Calculated properties

crystal, space group, case, method, result, lab value
SnS2, No. 166, "substitutional Si impurity at the Sn site (Si_Sn) (site 1 of 2), 1 out of 12", r²SCAN+rVV10, lattice constant a 3.633 Å; lattice constant c 53.66 Å; mean distance from the doped site to its 6 nearest neighbours 2.383 Å; change in volume per atom -1.647 %, -
InCuHfSe3, No. 63, "substitutional Pb impurity at the In site (Pb_In), 1 out of 6", r2SCAN, lattice constant a 3.826 Å; lattice constant b 14.33 Å; lattice constant c 10.11 Å; mean distance from the doped site to its 12 nearest neighbours 3.437 Å; change in volume per atom -1.015 %, -
Sc4InSe6, P21/m, "Pb substituting for In, 1 in 4", r2SCAN, lattice constant a 3.900 Å; lattice constant b 20.39 Å; lattice constant c 6.749 Å; mean distance from the doped site to its 6 nearest neighbours 3.100 Å; change in volume per atom -0.530 %, -
PtN2, No. 205, "substitutional Mn impurity at the Pt site (Mn_Pt), dopant: Mn, 6.25%", HSE06, lattice constant a 4.778 Å; mean distance from the doped site to its 6 nearest neighbours 2.049 Å; change in volume per atom -0.300 %, -
wurtzite-stannite Cu2ZnSiSe4, -, -, HSE06, lattice constant a 7.776 Å; lattice constant b 6.832 Å; lattice constant c 6.483 Å, "a = 7.83, b = 6.737, c = 6.449 Å (295 K, X-ray powder diffraction, on the paper's own axes)"
Zr2NbAg, -, "(110) film, about 7 Å thick", PBEsol, lattice constant a 4.819 Å; lattice constant b 6.739 Å; mean distance to the nearest neighbour 2.850 Å; height between the outermost atoms 4.768 Å, -
Fe2Pt5Pd5, No. 12, "substitutional Cu impurity at the Pd site (Cu_Pd) (next to 2 Fe, 4 Pd and 6 Pt), 1 out of 15", PBEsol, lattice constant a 11.54 Å; lattice constant b 3.836 Å; lattice constant c 8.629 Å; mean distance from the doped site to its 12 nearest neighbours 2.706 Å; change in volume per atom -0.529 %, -
Cd3Hg2SeTe4, R3m, "As substituting for Te (next to 1 Cd and 3 Hg), 1 in 16", r2SCAN, lattice constant a 4.556 Å; lattice constant c 56.02 Å; mean distance from the doped site to its 4 nearest neighbours 2.582 Å; change in volume per atom -1.339 %, -
SnSi4, No. 15, "substitutional Bi impurity at the Si site (Bi_Si) (site 2 of 4), 1 out of 24", r2SCAN, lattice constant a 5.702 Å; lattice constant b 28.57 Å; lattice constant c 4.015 Å; mean distance from the doped site to its 4 nearest neighbours 2.766 Å; change in volume per atom 2.223 %, -
Au4Cu5, No. 139, "substitutional Zn impurity at the Cu site (Zn_Cu) (next to 6 Au and 6 Cu), 1 out of 15", PBEsol, lattice constant a 8.088 Å; lattice constant c 3.845 Å; mean distance from the doped site to its 12 nearest neighbours 2.694 Å; change in volume per atom 0.472 %, -
BeP2, C2/c, "Ir substituting for P (site 1 of 5), 1 in 16", HSE06, lattice constant a 10.03 Å; lattice constant b 10.02 Å; lattice constant c 7.907 Å; mean distance from the doped site to its 4 nearest neighbours 2.222 Å; change in volume per atom 0.358 %, -
4H-Ge, -, "Ir substitutional (Ir_Ge) (site 2 of 2), 1 out of 32", r2SCAN, lattice constant a 4.008 Å; lattice constant c 13.09 Å; mean distance from the doped site to its 4 nearest neighbours 2.379 Å; change in volume per atom -0.146 %, -
NiAs-type BaO, P63/mmc, "As substituting for O, 1 in 24", HSE06, lattice constant a 3.832 Å; lattice constant c 6.656 Å; mean distance from the doped site to its 6 nearest neighbours 3.075 Å; change in volume per atom 3.635 %, -
Nb3MnSe6, P6322, -, r2SCAN, lattice constant a 6.077 Å; lattice constant c 13.16 Å, -
BaZnTe2O7, No. 40, "substitutional Sb impurity at the Te site (Sb_Te) (6-fold site), 1 out of 8", r2SCAN, lattice constant a 5.550 Å; lattice constant b 15.43 Å; lattice constant c 7.303 Å; mean distance from the doped site to its 6 nearest neighbours 1.997 Å; change in volume per atom -0.290 %, -
TiTaV2O6, No. 146, "substitutional Mo impurity at the vanadium site (Mo_V) (site 1 of 2), 1 out of 8", r2SCAN, lattice constant a 5.086 Å; lattice constant c 14.46 Å; mean distance from the doped site to its 6 nearest neighbours 2.146 Å; change in volume per atom -0.137 %, -
LiLuC2O6, No. 148, -, r2SCAN, lattice constant a 4.798 Å; lattice constant c 15.62 Å, -
Mg3Cd3SSe5, No. 8, "substitutional Hg impurity at the Cd site (Hg_Cd) (site 2 of 3), 1 out of 9", r2SCAN, lattice constant a 15.63 Å; lattice constant b 4.246 Å; lattice constant c 10.11 Å; mean distance from the doped site to its 4 nearest neighbours 2.662 Å; change in volume per atom 0.137 %, -
wurtzstannite Cu2ZnGeS4, -, "substitutional B impurity at the Ge site (B_Ge), 1 out of 4", r2SCAN, lattice constant a 7.297 Å; lattice constant b 6.424 Å; lattice constant c 6.117 Å; mean distance from the doped site to its 4 nearest neighbours 1.962 Å; change in volume per atom -3.295 %, -
AgNCO, No. 11, "substitutional Ge impurity at the C site (Ge_C), 1 out of 8", r²SCAN+D3(BJ), lattice constant a 3.311 Å; lattice constant b 6.056 Å; lattice constant c 5.773 Å; mean distance from the doped site to its 2 nearest neighbours 1.677 Å; change in volume per atom 1.691 %, -
Hf4Ru, No. 2, -, r2SCAN, lattice constant a 3.270 Å; lattice constant b 5.749 Å; lattice constant c 5.753 Å; density 13.61 g/cm³; mean distance to the nearest neighbour 2.784 Å; mean distance from Hf to its 14 nearest neighbours 3.176 Å, -
Na3NbS2Se2, No. 42, "substitutional Bi impurity at the Se site (Bi_Se), 1 out of 8", PBEsol, lattice constant a 9.280 Å; lattice constant b 11.00 Å; lattice constant c 7.643 Å; mean distance from the doped site to its nearest neighbour 2.769 Å; change in volume per atom 2.715 %, -
Hf4ZrC4N, No. 160, "substitutional Ti impurity at the Zr site (Ti_Zr), 1 out of 4", r2SCAN, lattice constant a 3.268 Å; lattice constant c 39.96 Å; mean distance from the doped site to its 6 nearest neighbours 2.269 Å; change in volume per atom -0.980 %, -
BeBr2, No. 72, "substitutional Se impurity at the Br site (Se_Br), dopant: Se, 12.5%", r²SCAN+D3(BJ), lattice constant a 5.293 Å; lattice constant b 10.67 Å; lattice constant c 5.504 Å; mean distance from the doped site to its 2 nearest neighbours 2.200 Å; change in volume per atom -1.927 %, -
Sc2TiNbGe2, No. 115, -, r2SCAN, lattice constant a 3.910 Å; lattice constant c 7.349 Å; density 5.556 g/cm³; mean distance to the nearest neighbour 2.783 Å; shortest distance between two atoms 2.760 Å, -
CrN2, No. 194, "substitutional W impurity at the Cr site (W_Cr), 1 out of 18", r2SCAN, lattice constant a 2.728 Å; lattice constant c 7.346 Å; mean distance from the doped site to its 6 nearest neighbours 2.018 Å; change in volume per atom 1.411 %, -
BaTiO3, No. 38, "substitutional Se impurity at the Ti site (Se_Ti), 1 out of 6", PBEsol, lattice constant a 4.030 Å; lattice constant b 5.688 Å; lattice constant c 5.729 Å; mean distance from the doped site to its 6 nearest neighbours 2.098 Å; change in volume per atom 3.502 %, -
ScClI2, C2/m, -, r²SCAN+D3(BJ), lattice constant a 7.149 Å; lattice constant b 11.72 Å; lattice constant c 7.199 Å; β of the conventional cell 108.1 °, -
LaPdZn11, P-1, -, PBEsol, lattice constant a 5.043 Å; lattice constant b 6.798 Å; lattice constant c 6.800 Å, -
Nb2C, No. 60, "substitutional Cr impurity at the Nb site (Cr_Nb), 1 out of 16", r2SCAN, lattice constant a 4.926 Å; lattice constant b 6.225 Å; lattice constant c 5.391 Å; mean distance from the doped site to its 3 nearest neighbours 2.062 Å; change in volume per atom -1.882 %, -
TiTaC2, P4mm, "V substituting for Ta (site 3 of 3), 1 in 12", r2SCAN, lattice constant a 3.107 Å; lattice constant c 13.14 Å; mean distance from the doped site to its 6 nearest neighbours 2.163 Å; change in volume per atom -0.829 %, -
gamma-CuTi-type TiAg, -, -, r2SCAN, lattice constant a 2.899 Å; lattice constant c 8.157 Å, a = 2.903 Å